| Compound | Symmetry | experiment | Functional | Volume [Å^3/atom] |
|---|---|---|---|---|
| NaF3 | C2/m | - | r²SCAN | 13 |
| monoclinic MoP2O7 | P2_1 | MoP2O7 (Pa-3): volume = 12.53 Å³/atom (diffraction) | r²SCAN | 14 |
| cubic Ba2LuPaO6 | Fm-3m | - | r²SCAN | 17 |
| cubic GdAu3 | Fm-3m | - | PBE | 21 |